DFT results

## triclinic LiVPO$_5$H in No. 2
r2SCAN results
net spin moment: 0.22 μB per atom

## α-yttrium trialuminide
PBE results
theoretical density: 3.57 g/cm^3
energy above the lowest-energy combination of other phases: -25 meV per atom
cohesive energy: 4.06 eV per atom
density of states at the Fermi level: 0.38 per eV per atom
experiment: YAl3 (hexagonal, high-temperature): density 3.6 g/cm³

## Rb2Gd4Cu4S9 in C2/m
r2SCAN results
V/N: 22.2 Å^3/atom
experiment: volume 22.10 Å³/atom (diffraction)

## tetragonal rubidium manganese chloride (Rb$_2$MnCl$_5$) in No. 123, transition: Néel
PBE force theorem, Monte Carlo results
Néel temperature from the magnetic force theorem: 110 K

## monoclinic rubidium sodium thallium oxide (Rb$_2$Na$_3$TlO$_4$) in No. 11
r2SCAN results
formation enthalpy: -1.30 eV per atom

## cubic Laves phase Fe$_2$Hf
r2SCAN results
theoretical density: 11.09 g/cm^3
energy above the lowest-energy combination of other phases: -119 meV per atom
cohesive energy: 5.49 eV per atom
density of states at the Fermi level: 0.47 per eV per atom

## cubic iron rhodium silicide (Fe$_9$Rh$_3$Si$_4$) in No. 215
PBE results
V/N: 11.8 Å^3/atom

## tetragonal SrP$_2$O$_4$F$_4$ in No. 125
r2SCAN+rVV10 results
net spin moment: 0.00 μB per atom

## rhombohedral sodium bismuth manganese oxide (NaBiMn$_2$O$_6$) in No. 146
r2SCAN+rVV10 results
modulus of rigidity: 55 GPa
elastic modulus (E): 141 GPa

## hexagonal rhenium tetraboride in No. 194
r2SCAN results
V/N: 8.0 Å^3/atom

## triclinic nickel iron fluoride (NiFeF$_7$) in No. 2
r2SCAN results
maximum magnetic moment on an individual atom: 3.05 μ_B
μ_0M_s: 0.00 T
FM stabilisation energy against the most favourable competing order: -8 meV per magnetic atom

## chalcopyrite-ordered GaSb$_{0.5}$As$_{0.5}$
r2SCANh results
calculated bandgap energy: 1.11 eV
experiment: GaSb0.5As0.5 (alloy, F-43m): band gap 0.81 eV

## orthorhombic BaZnAl intermetallic in No. 44
r2SCAN results
calculated bandgap energy: 0.00 eV

## KPt3Si in Cmcm
r2SCAN results
formation enthalpy: -0.31 eV per atom

## rhombohedral aluminium oxyfluoride in No. 160
r2SCAN+D4 results
formation enthalpy: -3.49 eV per atom

## cubic cesium mercury bromide (CsHgBr$_3$) in No. 221
r2SCAN+rVV10 results
formation enthalpy: -1.17 eV per atom